Simulation summary

tungsten dioxide [Fm-3m], (001)-plane biaxial strain: +0.5% by hybrid DFT (HSE06) => volume per atom 9.5 Å³ per atom [measured: unstrained WO2 (P21/c): volume = 11.09 Å³/atom (diffraction)]